Calculated properties

With PET-MAD-S 1.6 (machine-learned potential), we obtain for tetragonal Ti$_{2}$VAg (P4$_{2}$/mmc) a formation energy of 0.2 eV per atom. With MS-PBEl, we obtain for orthorhombic Cu$_{3}$TaS$_{2}$Te$_{2}$ (Cmm2) (remark: doubtful: it includes the strain energy of another functional's geometry) a formation energy of -0.4 eV per atom. In the lab, AgGaTe2 (I-42d) shows a formation enthalpy of -140.2 kJ/mol, or -0.3633 eV/atom. Calculations on AgGaTe2 (I-42d) with PBEsol yield a formation energy of -0.2 eV per atom. Calculations on orthorhombic Mo$_{4}$Ir$_{3}$Pt (Cmm2) with LDA (remark: doubtful: it includes the strain energy of another functional's geometry) yield a formation energy of -0.4 eV per atom. With r2SCAN, we obtain for trigonal Cu$_{2}$Al$_{3}$ (P$\bar{3}$m1) a formation energy of -0.2 eV per atom. With HSE06, we obtain for Hf2AgNi3Al2 (P-4m2) a formation energy of -0.5 eV per atom. With SevenNet-0 (machine-learned potential), we obtain for tetragonal V$_{3}$Ta$_{2}$TiC$_{6}$ (P4mm) a formation energy of -0.6 eV per atom. With PET-MAD-S 1.6 (machine-learned potential), we obtain for tetragonal ZnLa$_{2}$N$_{2}$ (I4/mmm) a formation energy of -1.2 eV per atom. Calculations on cubic NaLiO (F$\bar{4}$3m) with r2SCAN yield a formation energy of -1.5 eV per atom. With LDA, we obtain for monoclinic Al$_{4}$N$_{3}$P (Cm) a formation energy of -1.1 eV per atom. With PET-MAD-S 1.6 (machine-learned potential), we obtain for tetragonal Fr$_{2}$SnCl$_{4}$ (I4/mmm) a formation energy of -1.8 eV per atom. With MS2, we obtain for tetragonal ordered Al$_{0.25}$Ga$_{0.75}$Y (P4/mmm) (remark: doubtful: it includes the strain energy of another functional's geometry) a formation energy of -0.6 eV per atom. With PBEsol, we obtain for orthorhombic Ag$_{4}$Cd (Immm) a formation energy of 0.0 eV per atom. With optB88-vdW, we obtain for rhombohedral CuIrS$_{2}$ (R$\bar{3}$m) a formation energy of -0.4 eV per atom. As measured, CdO (Fm-3m) has a formation enthalpy of -258.4 kJ/mol (298 K, Kubaschewski thermochemical tables). Calculations on wurtzite CdO (Cmc2₁ starting structure) with HSE06 (remark: doubtful: it includes the strain energy of another functional's geometry) yield a formation energy of -1.0 eV per atom. Calculations on tetragonal ordered ZrCuAgIn$_{0.5}$Al$_{0.5}$ (P$\bar{4}$m2) with HSE06 (remark: doubtful: it includes the strain energy of another functional's geometry) yield a formation energy of -0.2 eV per atom.